Simulation summary

rhombohedral MoNaO₂ (space group R-3m) by r2SCAN -> density of electronic states g(E) within roughly 0.2 eV on either side of the Fermi level 0.263 states/eV per atom, average vF 6.435 10⁵ m/s
monoclinic Zn₂GeSiN₄ (space group Pc), (010) in-plane biaxial strain of +1.5% by PBEsol -> mean atomic volume 11 Å^3/atom
HfGeTe4 (space group Cmc21), +1.5% biaxial strain in the (010) plane by HSE06@PBE -> computed band-gap energy 0.5 eV; vs expt.: unstrained HfGeTe4 (Cmc21): optical gap 0.6 eV (assuming an indirect gap, at room temperature, from a Tauc plot of absorption)
orthorhombic AlInAsSb (space group Pmm2), fixed InGaAsSb cell by RPBE (remark: doubtful: the gap is so narrow that the bands may be crossed or inverted) -> computed band-gap energy 0.1 eV
FeNbO2S2 (space group Pm), at 8 GPa by PBEsol -> magnetic moment 0.1 μB per atom
orthorhombic Hf₂LaNaO₆ (space group Imm2) by r2SCAN -> heat of formation -3.6 eV per atom
W (space group Im-3m), -4.5% biaxial strain in the (001) plane, other dimensions held by r2SCAN -> computed band-gap energy 0.0 eV; vs expt.: unstrained W (Im-3m): band gap 0 eV (a metal, no gap)
WNbS₄, 2D sheet, biaxially strained in plane by +2.4% by MS2 -> work function φ 6.1 eV